Computed values

| compound | space group | system | functional | remark | formation energy per atom [eV atom⁻¹] | experiment |
|---|---|---|---|---|---|---|
| wurtz-stannite CdLi2GeO4 | - | - | r2SCAN+D3(BJ) | doubtful: it includes the strain energy of another functional's geometry | -1.98 | - |
| SnGeSe4 | P2/m, No. 10 | - | DFT-LDA | doubtful: it includes the strain energy of another functional's geometry | -0.21 | - |
| GaScN2 | R-3m, No. 166 | - | DFT-LDA | doubtful: it includes the strain energy of another functional's geometry | -1.35 | - |
| Ti3TaSi4 | Pmmm, No. 47 | - | DFT (PBE) | - | -0.44 | - |
| ZnMgSr4B4O12 | C2/m, No. 12 | - | MACE-MPA-0+D3(BJ) (machine-learned potential) | - | -2.90 | - |
| TiW3 | Fm-3m | - | vdW-DF-cx | doubtful: it includes the strain energy of another functional's geometry | -0.08 | - |
| zirconium germanate (ZrGeO4) | C2/m, No. 12 | - | DFT (r2SCAN) | doubtful: it includes the strain energy of another functional's geometry | -2.67 | - |
| Zr3Si3N8 | R3, No. 146 | - | PET-OMat-S (machine-learned potential) | - | -1.16 | - |
| SnSiO4 | P2_1, No. 4 | - | DFT (PBE) | doubtful | -2.00 | - |
| PtSnS4 | C2/m, No. 12 | two-dimensional structure, 1-layer-thick film | rev-vdW-DF2 | - | -0.44 | - |
| Ti2WSi6 | C2/m | - | PW91 | doubtful: it includes the strain energy of another functional's geometry | -0.32 | - |
| BaSrZrTiO6 | I-4 | - | SevenNet-0 (machine-learned potential) | - | -3.20 | - |
| Li5NCl2 | R-3m, No. 166 | - | MACE-MPA-0 (machine-learned potential) | - | -1.16 | - |
| nickel trialuminide (NiAl3) | R-3m, No. 166 | - | SevenNet-0 (machine-learned potential) | - | -0.26 | NiAl3 (Pnma): formation enthalpy = -150.6 kJ/mol |
| In8Se4TeS3 | - | two-dimensional structure | DFT (PBE) | - | -0.51 | - |
| WTi | Cmmm, No. 65 | - | rev-vdW-DF2 | doubtful: it includes the strain energy of another functional's geometry | -0.01 | - |
| Hf3CN2 | Immm, No. 71 | - | LAK | doubtful: it includes the strain energy of another functional's geometry | -1.64 | - |
| zinc-blende aluminum arsenide | F-43m, No. 216 | - | DFT (PBEsol) | doubtful: it includes the strain energy of another functional's geometry | -0.44 | formation enthalpy = -116.3 kJ/mol (zincblende, 300 K) |
| ZrNbN2 | P-6m2, No. 187 | - | DFT (PBEsol) | - | -1.58 | - |
| BiSc3S2Se2Te2 | - | two-dimensional structure | MACE-MPA-0 (machine-learned potential) | - | -1.28 | - |
| VHf2S6 | C2/m, No. 12 | - | PBE+D3(BJ) | - | -1.39 | - |
| K3SbS4 | I-43m | - | PBE+D4 | - | -0.94 | - |
| La4AsN3 | Pm-3m, No. 221 | - | RPBE | - | -1.14 | - |
| MnP-type PdSi | Pnma | - | DFT (PBEsol) | - | -0.62 | formation enthalpy = -57.7 kJ/mol (298 K) |
| BeAu | P2_13, No. 198 | - | r2SCAN+D3(BJ)-ATM | - | -0.13 | - |
| wurtzite CdTe | P63mc | - | DFT (r2SCAN) | - | -0.56 | CdTe (F-43m): formation enthalpy = -92.5 kJ/mol (single crystal, 298 K) |
| Ge3SSeTe | P3m1, No. 156 | - | DFT (PBEsol) | - | -0.19 | - |
| yttrium monochloride (YCl) | R-3m, No. 166 | two-dimensional structure, 1-layer-thick film | PBE+D3(BJ) | - | -1.52 | - |
| MoSiC2 | P63mc | - | DFT (PBE) | - | 0.27 | - |
| VFeO3 | R3c, No. 161 | - | DFT (PBEsol) | doubtful | -1.89 | - |
| NbTiSi4 | F222, No. 22 | - | PET-OMAD-S (machine-learned potential) | - | -0.67 | - |
| D023 zirconium trialuminide | - | - | r2SCAN+D3(BJ) | - | -0.54 | formation enthalpy = -206.4 kJ/mol (D023 tetragonal (tI16), 298 K, solution calorimetry in liquid Al) |